{"formula": "Cs2Hg3S4", "sg": "Ibam", "xc": "DFT-HSE06", "computed band gap [eV]": 2.83, "experimental value": "band gap = 2.81 eV (direct)"}
{"formula": "LiSrBO3", "sg": "P21/c", "case": "on the r2SCAN structure", "xc": "QSGW", "computed band gap [eV]": 9.22, "experimental value": "LiSrBO3 (P21/c): optical gap = 5.81 eV (powder, sol-gel phosphor host, Gd-doped samples studied, diffuse reflectance)"}
{"formula": "orthorhombic SrPbO3", "sg": "Pnma", "xc": "HSEsol", "computed band gap [eV]": 1.52, "experimental value": "band gap = 1.76 eV (optical)"}
{"formula": "Li2MoO6Te", "sg": "P2_1/c", "xc": "DFT-PBE", "computed band gap [eV]": 2.98}